| compound | space group | system | method | remark | result | experiment |
|---|---|---|---|---|---|---|
| Mn$_3$Pd$_7$ | C2/m | - | DFT (r2SCAN) | - | bulk modulus 157 GPa | - |
| BaNi$_2$Cl$_6$ | Pnma | - | r²SCAN+U | - | largest atomic moment 1.67 μB; magnetisation 0.00 T; lead of parallel spins over the best other order -46 meV per magnetic atom | - |
| WTc$_2$Si | Fm-3m | - | DFT (r2SCAN) | - | shear modulus 124 GPa; Young's modulus 329 GPa | - |
| RbCeHgO$_3$ | Pmmn | - | DFT (r2SCAN) | the magnetic order is undecided | largest atomic moment 0.10 μB; magnetisation 0.00 T | - |
| LuOsPd | Imma | - | DFT (r2SCAN) | - | formation energy -0.50 eV/atom | - |
| La$_2$Ni$_2$Te$_5$ | P6$_3$/mmc | - | r²SCAN+rVV10 | - | volume 27.9 Å³/atom | - |
| Th3SeS2 | P-3m1 | - | DFT (r2SCAN) | - | volume 24.4 Å³/atom | - |
| CuScS$_2$ | P3m1 | - | hybrid DFT (HSE06) | - | calculated band gap 2.00 eV | band gap 2.05 eV (powder, diffuse reflection spectroscopy) |
| FeRu$_3$Al$_2$ | P4/mmm | - | DFT (r2SCAN) | - | magnetic moment 0.00 μB/atom | - |
| NbNi$_2$As$_3$ | P6$_3$/mmc | - | r²SCAN+rVV10 | - | formation energy -0.38 eV/atom | - |
| Ta3Fe3Co3ZnAl2 | Imm2 | double counting: fixed, bands: pbesol, kelvin: 600 | PBEsol+DMFT at 600 K with a fixed double counting | - | magnetic ions' share of the states at the poorer edge of the gap by DMFT, taken as 0 if there is no gap or a wide band sets it 0.00 % | - |
| Sr$_2$RuO$_5$ | P4/mcc | - | DFT (r2SCAN) | - | largest atomic moment 0.93 μB; magnetisation 0.00 T; size of the spin polarisation at Fermi level 0.00 %; lead of parallel spins over the best other order -33 meV per magnetic atom | - |